Simulation summary

Crystal; Symmetry; System; Theory; Remark; Result; experiment
Ca3In6Bi2Sb; C2/m; -; DFT (PBEsol); doubtful: the k-mesh, or the interpolation on it, may be too coarse; maximum zone-centre phonon frequency ω_max of the modelled cell 179.9 cm-1; -
FrTl2NbS4; I-42m; +1.6% uniaxial strain along [110], other dimensions held; hybrid DFT (HSE06); -; calculated energy band gap 3.38 eV; -
PtPdSn4; P4/mmm; -; DFT (PBEsol); -; electronic density of states near the Fermi level (within about 0.2 eV) 0.361 states/eV per atom; -
half-Heusler ScPdSb; F-43m; -; PBEsol on HSE06 bands with spin–orbit coupling; -; "electron mobility (directional average, 300 K) 95.30 cm²/(V s); average electron mobility in the strained plane at 300 K 95.30 cm²/(V s); 300 K electron mobility, perpendicular to the plane of strain 95.31 cm²/(V s); hole mobility at 300 K averaged over x, y and z 617.1 cm²/(V s); mean mobility of holes parallel to the strained plane at 300 K 617.1 cm²/(V s); hole mobility perpendicular to the strained plane at 300 K 617.1 cm²/(V s)"; -
YAu5As; P4/mmm; on the lattice of YPt5As; HISS; -; calculated energy band gap 0.00 eV; -
CsVCl6; F-43m; -; EV93; doubtful; "mean clamped-ion dielectric constant 2.894; static refractive index n(0) averaged over directions 1.701"; -
lanthanum disulphide; C2/m; on the lattice of LaSe2; hybrid DFT (HSE06); -; calculated energy band gap 2.87 eV; -
Sc2Ti3Ir; R-3m; -; HISS; -; "electronic density of states near the Fermi level (within about 0.2 eV) 0.530 states/eV per atom; spin polarisation of the electronic states near the Fermi level -54.96 %; largest single-site spin moment (m_max) 1.042 μ_B"; -
Ta2Ru2CN3; Pmm2; -; MACE-MPA-0 (machine-learned potential); -; E_f -0.30 eV atom⁻¹; -
ZrZn2Si; P4/mmm; -; hybrid DFT (HSE06); -; calculated energy band gap 0.00 eV; -
BaMgBiF; P4/nmm; -; TASK; doubtful; hole effective mass (harmonic mean over directions) 0.495 m_e; -
Sc3Si5; P-62m; -; hybrid DFT (HSE06); -; "electronic density of states near the Fermi level (within about 0.2 eV) 0.297 states/eV per atom; shear modulus (VRH average) 82.73 GPa; E_VRH 196.8 GPa; C11 217.9 GPa; C12 54.17 GPa; C13 54.17 GPa"; -
LaIr2Zn2; I4/mmm; -; vdW-DF3-opt2; -; E_f -0.39 eV atom⁻¹; -
Al4AsP3; P3m1; -; PET-OMat-S (machine-learned potential); -; "lowest zone-centre optic mode frequency (negative when imaginary) 68.33 cm-1; direction-averaged lattice contribution to the thermal conductivity at 300 K 44.00 W/(m K); κL perpendicular to c at 300 K 52.53 W/(m K); κph ∥ c at 300 K 26.93 W/(m K); isotopically pure lattice thermal conductivity κ_pure at 300 K, averaged over x, y and z 44.00 W/(m K)"; -
Sn4HgSeTe4; R3m; -; hybrid DFT (HSE06); -; E_f -0.24 eV atom⁻¹; -
Na3H2F; P-3m1; -; WC; -; calculated energy band gap 3.48 eV; -
CaNiAlSi2; I-4m2; -; MACE-MPA-0 (machine-learned potential); -; "C44 65.40 GPa; Poisson's ratio (Voigt–Reuss–Hill average) 0.257; polycrystalline longitudinal sound velocity 7.178 km/s; vt (polycrystal) 4.105 km/s; elastic-constant Debye temperature TD 532.7 K"; -
δ-AuSn; -; +1% uniaxial strain along [0001]; DFT (r2SCAN); -; atomic volume 23.1 Å³ per atom; unstrained AuSn (P63/mmc): volume 22.35 Å³/atom (diffraction)
SnGe4; Imma; +1.2% biaxial strain in the (100) plane; hybrid DFT (HSE06); -; atomic volume 25.7 Å³ per atom; -
Mg2Mn2SeTe3; P-4m2; -; r2SCAN+rVV10; not the ground state; magnetization M 1.25 μB per atom; -
LaTiGaGe2; I-4m2; -; WC; doubtful: the average over energy may be far from the value at the Fermi level itself, and can even change the other way; electronic density of states near the Fermi level (within about 0.2 eV) 0.753 states/eV per atom; -
K4GaI5; I4; -; DFT (r2SCAN); -; me* 0.54 m_e; -
Sr2IrPtCN; F222; -; optB86b-vdW; -; calculated energy band gap 0.00 eV; -
NaAlSnTe2Se2; C2; -; MS1; -; ΔE_mix vs. I-4 NaAlSnSe4 and I-4 NaAlSnTe4 0.778 meV per atom; -